orthorhombic PdNi₃ (Pmmm)
functional: DFT-PBEsol
isotropic Poisson ratio (VRH): 0.321
longitudinal sound velocity vl (polycrystalline): 5.724 km/s
vt (polycrystal): 2.937 km/s
Debye temperature ΘD from the average sound velocity: 433.5 K

(100)-oriented orthorhombic In₄GaP₂As₃ surface (Imm2), 8.5 Å thick
functional: PBE+D3
conduction band minimum below the vacuum level: 4.11 eV

monoclinic Ge₄InBiSb₂Te₁₀ (Pm)
functional: MACE-MPA-0 (machine-learned potential)
volume: 32.6 Å³ per atom

(112̄0)-oriented rhombohedral CsNbF₆ surface (R3̄), 12.0 Å thick
functional: HSE06@PBE
ionization potential (IP): 11.22 eV

tetragonal SrAl₄ (I4/mmm)
functional: DFT-PBEsol
formation enthalpy: -0.22 eV per atom

(112̄0)-oriented rhombohedral ordered Sc₀.₅Al₀.₅N surface (R3m), 6.6 Å thick
functional: rSCAN
ionization potential (IP): 4.50 eV

(101̄0)-oriented w-BN surface (P6₃mc), 8.8 Å thick
functional: PBE0@PBE
theoretical band gap Eg: 5.92 eV
measured: bulk BN (phase not stated): band gap = 6.4 eV (300 K, indirect)

cubic Nb₆PbSn (Pm3̄), Pb(Nb)×, 32 atoms per supercell, pure elements as reference
functional: DFT-PBE
energy of formation: 1.22 eV

orthorhombic GeS, two-dimensional structure, 3-layer
functional: DFT (LDA)
ionization potential (IP): 5.12 eV
measured: GeS (orthorhombic (GeS-type, Pnma)): ionisation energy = 5.7 eV (photoemission)

Li2VWO4 (P-1)
functional: TPSS
density of states within about 0.4 eV of the Fermi energy: 0.361 states/eV per atom

(110)-oriented tetragonal PbSn₄Se₅ surface (I4/mmm), 12.0 Å thick
functional: DFT-PBEsol
mean NN distance: 2.802 Å
slab thickness between the outermost nuclei: 9.059 Å
minimum distance between any two atoms: 2.775 Å

(100)-oriented orthorhombic ZrGeO₄ surface (Cmmm), 6.5 Å thick
functional: DFT-PBEsol
mean NN distance: 1.887 Å
slab thickness between the outermost nuclei: 6.301 Å
minimum distance between any two atoms: 1.760 Å

monoclinic SnGeSeTe (Pm), two-dimensional structure, number of layers: 1
functional: PBE0@PBE
theoretical lowest direct band-gap energy E_dir: 1.770 eV

Ruddlesden–Popper Li₂SrNb₂O₇ (Cmcm), V(Nb)×, simulation box of 24 atoms
functional: DFT-PBE
remark: doubtful
net magnetic moment of the simulation cell (spin only): 5 Bohr magnetons

monoclinic W₃MoTe₇Se (Pm)
functional: DFT-PBE
remark: doubtful: it includes the strain energy of another functional's geometry
formation enthalpy: -0.12 eV per atom

Heusler Ni₂MnSn
functional: DFT-PBEsol
total magnetic moment per atom: 1.00 Bohr magnetons per atom
measured: saturation moment per atom = 1.02 μB

trigonal Ge₇Si₅ (P3m1)
functional: DFT-r2SCAN
formation enthalpy: 0.03 eV per atom

(112̄0)-oriented rhombohedral InGaZnO₄ surface (R3m), 4.9 Å thick
functional: DFT-HSE06
theoretical band gap Eg: 2.66 eV
measured: bulk InGaZnO4 (phase not stated): band gap = 3.4 eV

SnSi3O8 (Cmmm)
functional: HSE06@PBE
theoretical widest band gap in the vicinity of the Fermi level: 5.510 eV
theoretical HOMO-LUMO gap: 5.510 eV

BaSnS₂, (010)-oriented film, approximately 12 Å thick, with Pb on the outermost Ba sites
functional: HSE06@PBE
theoretical band gap Eg: 2.39 eV

(100)-oriented tetragonal SnSi₂ surface (I4̄m2), H-capped slab of thickness 4.1 Å
functional: GLLB-SC
theoretical lowest direct band-gap energy E_dir: 2.273 eV

monoclinic PdAu (P2/m)
functional: DFT-PBEsol
minimum distance between any two atoms: 2.785 Å

tetragonal LaZnPO (P4/nmm), V(O)×, (001) biaxial strain ε = -2.4% (indexed on the ordered crystal's axes), 32 atoms per cell
functional: WC
theoretical widest band gap in the vicinity of the Fermi level: 0.501 eV
theoretical HOMO-LUMO gap: 0.000 eV
measured: undoped LaZnPO (P4/nmm): band gap = 1.5 eV (approximate)

tetragonal WO3 (P4/ncc), (100) surface, 13.4 Å film
functional: BLYP
remark: doubtful: it includes the strain energy of another functional's geometry
E_surf: 0.71 J m-2